Calculated properties

Formula  Space group  Case  Theory  Mean atomic volume [Å³/atom]  measured
LaYCu$_{2}$Sb$_{4}$  P4mm  +2.4% isotropic strain within the (110) plane  SevenNet-l3i5 (machine-learned potential)  24.7  -
Ni$_{8}$CN  P4/mmm  -  MACE-MPA-0 (machine-learned potential)  10.1  -
Co$_{4}$GeSi$_{3}$  R3  -  GGA-PBE  11.3  -
CdO  Fm-3m  at 4 GPa  GGA-PBE  13.2  CdO (Fm-3m) at ambient pressure: volume = 12.95 Å³/atom (diffraction)
SnSi$_{2}$CGe$_{2}$  I-4m2  -  GGA-PBEsol  18.9  -
Mo$_{2}$S$_{3}$Se  P3m1  uniaxial [0001] strain of -3%  PET-MAD-S 1.6+D3(BJ) (machine-learned potential)  17.9  -
KAlHf$_{2}$O$_{6}$  P4/mmm  -  GGA-PBEsol  13.0  -
CdMg$_{2}$ZnS$_{3}$Se  Cm  -  GGA-PBEsol  23.0  -
hexagonal close-packed Mo  -  -  MACE-MPA-0 (machine-learned potential)  16.2  Mo (Im-3m): volume = 15.58 Å³/atom (diffraction)
Ge$_{2}$Sb$_{2}$S$_{5}$  P-3m1  -  rev-vdW-DF2  22.3  -
Ba$_{2}$NiMoSe$_{6}$  Fm-3m  at p = 1.5 GPa  GGA-PBEsol  23.4  -
YSc$_{2}$GaN$_{4}$  P4/mmm  -0.75% isotropic strain within the (001) plane  PET-MAD-S 1.6 (machine-learned potential)  11.8  -
TaNb4N5  P-6m2  -  GGA-PBEsol  10.6  -
GaAlP$_{2}$  P-4m2  -1.2% isotropic strain within the (110) plane  GGA-PBEsol  20.0  -
RuCo$_{3}$NiSi$_{10}$  Imm2  +3% isotropic strain within the (001) plane  r2SCAN meta-GGA  13.4  -
SiO$_{2}$  C222$_{1}$  uniaxial [001] strain of +2%  BKS (force field)  15.2  unstrained SiO2 (C2221): volume = 15.08 Å³/atom (diffraction)
Ni$_{2}$ZnGa  Pmm2  uniaxial [001] strain of +1.5%  GGA-PBE  12.3  -
C15 ZrMo$_{2}$  Fd-3m  -  GGA-PBEsol  17.8  volume = 18.20 Å³/atom (diffraction)
W$_{3}$PtS$_{8}$  P-6m2  -  PBE+D3(BJ)  17.7  -
Mn$_{2}$AuZn  P4/mmm  -  GGA-PBEsol  14.3  -
GeO$_{2}$  P6$_{4}$22  -  r2SCAN meta-GGA  16.4  GeO2 (P42/mnm): volume = 9.23 Å³/atom (diffraction)
MgFeO$_{2}$  Pmmm  +1% isotropic strain within the (001) plane  DFT-LDA  9.2  -
bcc Ta  -  -  GGA-PBE  18.3  volume = 18.01 Å³/atom (diffraction)
Mo6CoAg  Pm-3  -  EAM (force field)  16.0  -
In$_{6}$Al$_{2}$N$_{7}$P  Cm  -  PET-OMat-S (machine-learned potential)  15.7  -
WMoGeSi$_{3}$  P4mm  -  SevenNet-l3i5 (machine-learned potential)  14.1  -
pyrite-type CdSe$_{2}$  Pa-3  -  WC  24.2  -
MgScSe$_{2}$I  I-4m2  -  GGA-PBEsol  28.9  -
LaAl$_{2}$B  P6$_{2}$22  uniaxial [11-20] strain of +1%  PET-OMAD-S (machine-learned potential)  18.2  -
Ba$_{6}$In$_{2}$NF  Fm-3m  uniaxial [001] strain of -2.4%  GGA-PBEsol  33.0  -
MgLi$_{3}$  P6$_{3}$/mmc  -  PBE+D3(BJ)  18.6  -
W$_{2}$MoReS$_{8}$  P-6m2  -  rev-vdW-DF2  17.9  -